DFT results

[HSE06] V4GaSnC2 (space group P-6m2): density of states within about 0.2 eV of the Fermi level = 0.402 states/eV per atom, shear modulus (Hill average) = 114.6 GPa, Young's modulus (Hill average) = 286.3 GPa, elastic constant C11 = 324.6 GPa, elastic constant C12 = 104.8 GPa, elastic constant C13 = 136.6 GPa
[r²SCAN] GeSiN2O (space group Cc): density = 3.753 g/cm³, mean distance to the nearest neighbour = 1.692 Å, lattice constant a = 9.126 Å, lattice constant b = 5.631 Å, lattice constant c = 4.985 Å, β of the conventional cell = 90.75 °
[HSEsol+SOC] Ta2CN (space group P-3m1): density of states within about 0.2 eV of the Fermi level = 0.348 states/eV per atom
[AM05] Ti3Sn (space group P4/mmm): volume = 17 Å³/atom
[r²SCAN] Cu3TaSe2Te2 (space group Cmm2): formation energy = -0.5 eV/atom
[GGA-PBEsol] Pd2In3 (space group P-3m1), under uniaxial strain of -2.4% in the [0001] direction: density of states within about 0.2 eV of the Fermi level = 0.299 states/eV per atom, energy relative to the unstrained cell = 4.621 meV/atom, uniaxial stress, positive in tension = -2.991 GPa
[PET-MAD-S 1.6 (machine-learned potential)] AlInGaBSb3As (space group Pm): longitudinal speed of sound in a polycrystal = 4.319 km/s, transverse speed of sound in a polycrystal = 2.444 km/s, elastic Debye temperature = 273.7 K
[GGA-PBEsol] BaCu2Ga2 (space group I4/mmm): formation energy = -0.2 eV/atom
[rVV10] ZnGa2Te4 (space group R-3m): formation energy = -0.2 eV/atom
[r²SCAN+D3(BJ)-ATM] Sc3In3GaN7 (space group R3m): electron effective mass = 0.39 m_e
[SCAN] Cu2Sn (space group Fd-3m) (remark: doubtful: it includes the strain energy of another functional's geometry): formation energy = 0.1 eV/atom
[LDA] Na2TeCl2Br4 (space group I4/m): volume = 27 Å³/atom
[GGA-PBEsol] LaInSe2 (space group R3m), at the lattice parameters of YInSe2: lowest optical phonon at the zone centre (negative if imaginary) = 58.66 cm⁻¹
[PBEsol+SOC] Fe5Co (space group Cmmm): calculated band gap = 0.0 eV
[PET-OMat-S (machine-learned potential)] K4Na2PAs (space group P-6m2): formation energy = -0.3 eV/atom
[SevenNet-l3i5 (machine-learned potential)] Gd2B (space group R-3m) (remark: without LO-TO splitting): highest zone-center phonon = 313 cm-1
[r²SCAN] RbCaCO3F (space group P-6m2): volume = 15 Å³/atom [lab value: RbCaCO3F (P-62m): volume = 15.51 Å³/atom (293 K, diffraction)]
[rVV10] Hf3Te2 (space group I4/mmm), under uniaxial strain of +3% in the [100] direction: volume = 26 Å³/atom
[mBEEF] ordered Cd0.5Zn0.5Te (space group Pmm2), +1% (001) biaxial strain: calculated smallest direct gap = 1.295 eV
[PET-OMat-S (machine-learned potential)] CsZnSbCl6 (space group P312): volume = 35 Å³/atom
[LDA+U] Gd3RbTl2S6 (space group C2/m) (remark: doubtful: it includes the strain energy of another functional's geometry): energy of mixing from GdTlS2 and GdRbS2 in the R-3m structure = -3.182 meV/atom
[BLYP] TiCoPtGa (space group I-4m2): calculated band gap = 0.0 eV
[PET-OMAD-S (machine-learned potential)] aluminum vanadate (space group Cmcm): bulk modulus = 110 GPa
[SevenNet-l3i5 (machine-learned potential)] CdGdNiGe2 (space group F222): highest zone-centre vibration of the computed cell = 245.3 cm⁻¹
[HSE06] RuIr2Si2 (space group P-3m1): elastic constant C33 = 317.7 GPa, elastic constant C44 = 156.6 GPa, Poisson's ratio (Hill average) = 0.309, longitudinal speed of sound in a polycrystal = 5.666 km/s, transverse speed of sound in a polycrystal = 2.978 km/s, elastic Debye temperature = 413.2 K
[GGA-PBEsol] TaNbW2 (space group Imm2) (remark: without LO-TO splitting): highest zone-center phonon = 243 cm-1
[r²SCAN] Ir3Ga2Al (space group P4/mmm): density of states within about 0.2 eV of the Fermi level = 0.348 states/eV per atom, Drude plasma energy (mean over directions) = 4.450 eV, Drude plasma energy (in the basal plane) = 4.489 eV, Drude plasma energy (along c) = 4.372 eV, resistivity times mean free path, ρλ (mean over directions) = 20.76 10⁻¹⁶ Ω m², resistivity times mean free path, ρλ (in the basal plane) = 20.28 10⁻¹⁶ Ω m²
[GGA-PBEsol] LiSrN (space group P42/mmc) (remark: without LO-TO splitting): highest zone-center phonon = 620 cm-1
[AM05] Mo4SiC2P (space group P-6m2): density of states within about 0.2 eV of the Fermi level = 0.612 states/eV per atom
[MACE-MPA-0+D3(BJ) (machine-learned potential)] Sc2ZnSnN4 (space group Pm) (remark: without LO-TO splitting): highest zone-center phonon = 586 cm-1
[GGA-PBEsol] WAlO4 (space group C2/m), +1% (001) biaxial strain: energy relative to the unstrained cell = 2.514 meV/atom, mean in-plane stress, positive in tension = 3.998 GPa
[r²SCAN] Ba2LuPO6 (space group Fm-3m), at the lattice parameters of Ba2LuSbO6: mean distance to the nearest neighbour = 2.107 Å, mean distance from the P site to its 6 nearest neighbours = 1.823 Å